Simulation summary

* AlB2-type CrB2 in P6/mmm, +0.75% shear strain between [1-100] and [11-20]: hybrid DFT (HSE06) lowest optical phonon at the zone centre (negative if imaginary) 424.5 cm⁻¹
* CaZnPtGe2 in I-4m2: DFT (PBEsol) volume 18 Å³/atom
* copper aluminum selenide (CuAlSe2) in R3m: rVV10 theoretical band gap 0.0 eV; vs experiment: CuAlSe2 (I-42d): band gap 2.6 eV
* LiSi2P3 in Imm2: SCAN+rVV10 hole mass (harmonic mean over directions) 0.589 m_e
* MgGeAs2 in Pna2_1: hybrid DFT (HSE06) highest zone-centre vibration of the computed cell 298.0 cm⁻¹
* SrCaSc2P2O2 in Pm: N12 volume 22 Å³/atom
* CdSiP2 in I-42d: DFT (PBEsol) volume 21 Å³/atom
* Zr-V-Al compound Zr2VAl3 in R-3m, +2.4% uniaxial strain along [0001], other dimensions held: DFT (r2SCAN) mean distance to the nearest neighbour 2.815 Å, shortest distance from V to its first shell of neighbours 2.705 Å, longest distance from V to its first shell of neighbours 2.705 Å
* cesium bismuth fluoride (CsBi2F7) in Cmmm, at 2.5 GPa: DFT-LDA volume 18 Å³/atom
* Rb2Zn2OSe2 in C2/m, -2% uniaxial strain along [100]: DFT (PBEsol) volume 23 Å³/atom
* Pb5Te3SSe in Cm: DFT (PBEsol) (remark: without LO-TO splitting) highest zone-center phonon frequency 166 cm-1
* WCl3 in R-3c: DFT (r2SCAN) (remark: doubtful: a missing or small moment may come from starting with too little spin, or none) density of states within about 0.2 eV of the Fermi level 0.815 states/eV per atom
* molybdenum cobalt boride (MoCo2B2) in I4/mmm: DFT (PBEsol) (remark: without LO-TO splitting) highest zone-center phonon frequency 714 cm-1
* KRbCu2ZrTe4 in P2: DD-RSH-CAM theoretical smallest direct gap 2.481 eV
* Ca2Zn3Se4Te in Imm2: hybrid DFT (HSE06) theoretical smallest direct gap 2.037 eV
* Mg5SSe4 in Immm: r2SCAN-L formation energy -1.4 eV/atom
* titanium tin platinum sulfide (TiSnPtS6) in R3, at 8 GPa: PET-MAD-S 1.6+D3(BJ) (machine-learned potential) (remark: without LO-TO splitting) highest zone-center phonon frequency 370 cm-1
* Heusler TiCo2Al: DFT (r2SCAN) density of states within about 0.2 eV of the Fermi level 0.295 states/eV per atom, mean Fermi velocity 4.583 10⁵ m/s, spin polarisation near the Fermi level 98.96 %, largest spin moment on one atom 0.817 μB; vs experiment: ordered moment 0.35 μB (for Co)
* beryllium zinc tin arsenide (BeZnSn2As4) in I-4: DFT (PBEsol) hole mass (harmonic mean over directions) 0.078 m_e
* MgCN2 in P6_3/mmc: AM05 volume 11 Å³/atom
* Cr-Ir compound CrIr3 in Pm-3m, +0.75% biaxial strain in the (110) plane: DFT (PBEsol) lowest optical phonon at the zone centre (negative if imaginary) 119.9 cm⁻¹
* LaSiGe in P6/mmm: BLYP density of states within about 0.2 eV of the Fermi level 0.709 states/eV per atom
* Cs2SiS3 in C2/m, -1.5% uniaxial strain along [010]: DFT (r2SCAN) lattice constant a 13.83 Å, lattice constant b 7.103 Å, lattice constant c 10.04 Å, density 3.228 g/cm³, mean distance to the nearest neighbour 2.574 Å, shortest distance from Cs to its first shell of neighbours 3.482 Å
* sodium lead antimonide (NaPbSb) in F-43m: DFT (PBEsol) (remark: without LO-TO splitting) highest zone-center phonon frequency 139 cm-1